First-principles data

| Compound | Space group | System | Theory | Result | measured |
|---|---|---|---|---|---|
| HfNb2N3 | #164 | at the lattice parameters of TiNb2N3 | DFT (PBE) | mean distance to the nearest neighbour 2.177 Å; mean distance from the Hf site to its 6 nearest neighbours 2.190 Å | - |
| bridgmanite (MgSiO3) | Pnma | - | DFT (PBEsol) | computed band gap 5.77 eV | MgSiO3 (enstatite, Pbca): band gap 8.8 eV (300 K, normal-incidence specular reflectance) |
| TaWN2 | #25 | - | DFT (PBEsol) | volume 10.3 Å³ per atom | - |
| ordered In0.75Ga0.25As | #160 | - | HSE06 hybrid DFT | computed smallest direct gap 0.339 eV | In0.75Ga0.25As (alloy, F-43m): band gap 0.57 eV (12 K, band-to-band photoluminescence peak) |